HfGeSi₂O₈ (#119) by PBEsol -> ρ_calc 5.962 g cm⁻³, mean nearest-neighbor separation 1.699 Å, lattice parameter a 6.360 Å, unit cell dimension c 5.993 Å, average Ge-site bond length (8 nearest neighbors) 2.107 Å
ordered GaInSe₁.₅Te₁.₅ (#10) by r²SCAN+D3(BJ) -> ρ_calc 6.107 g cm⁻³, mean nearest-neighbor separation 2.625 Å, lattice parameter a 7.098 Å, b 3.892 Å, unit cell dimension c 9.863 Å, cell angle beta (conventional cell) 99.34 deg
MoFeIrGe (#216) by r²SCAN (remark: not the ground state) -> ρ_calc 12.46 g cm⁻³, mean nearest-neighbor separation 2.622 Å, lattice parameter a 6.056 Å, average Fe-site bond length (8 nearest neighbors) 2.622 Å
HfAlNbN₃ (#164), P-3m1 order with 0% unlike pairs by r²SCAN -> ρ_calc 9.155 g cm⁻³, mean nearest-neighbor separation 2.144 Å, lattice parameter a 3.039 Å, unit cell dimension c 15.44 Å
Y₂TiMoCSi₂ (#1) by r²SCAN -> ρ_calc 5.161 g cm⁻³, mean nearest-neighbor separation 2.309 Å, lattice parameter a 7.161 Å, b 8.022 Å, unit cell dimension c 8.050 Å
pyrite-type PbO₂, +1% biaxial strain in the (001) plane by r²SCAN -> ρ_calc 10.12 g cm⁻³, mean nearest-neighbor separation 2.187 Å, shortest center-to-vertex distance in the Pb coordination polyhedron 2.187 Å, first-shell Pb bond distance (max.) 2.214 Å, ε⊥ (normal to the (001) plane) -1.076 % [lab value: unstrained PbO2 (β, P42/mnm): density = 9.33 g/cm³]
ordered Ga₀.₇₅Al₀.₂₅As (#8) by r²SCAN -> ρ_calc 4.875 g cm⁻³, mean nearest-neighbor separation 2.452 Å, lattice parameter a 14.89 Å, b 4.000 Å, unit cell dimension c 6.923 Å, cell angle beta (conventional cell) 117.7 deg
TaPt7 (I4/mmm) by PBEsol -> ρ_calc 21.07 g cm⁻³, mean nearest-neighbor separation 2.750 Å, lattice parameter a 3.941 Å, unit cell dimension c 15.69 Å, average Pt-site bond length (12 nearest neighbors) 2.787 Å
MoNbS₄ (#38) by r²SCAN+D3(BJ) -> ρ_calc 4.701 g cm⁻³, mean nearest-neighbor separation 2.435 Å
ThSnSe₃ (#11) by r²SCAN -> ρ_calc 6.808 g cm⁻³, mean nearest-neighbor separation 2.865 Å, lattice parameter a 8.334 Å, b 4.148 Å, unit cell dimension c 8.969 Å, cell angle beta (conventional cell) 112.4 deg
MgGeO₂ (#107) by rev-vdW-DF2 -> ρ_calc 3.574 g cm⁻³, mean nearest-neighbor separation 2.004 Å, lattice parameter a 3.715 Å, unit cell dimension c 8.679 Å, average Ge-site bond length (4 nearest neighbors) 2.049 Å
elpasolite Cs₂KCrF₆ by HSE06 -> ρ_calc 4.190 g cm⁻³, mean nearest-neighbor separation 2.252 Å, lattice parameter a 9.071 Å, average K-site bond length (6 nearest neighbors) 2.614 Å [lab value: a = 9.004 Å (diffraction)]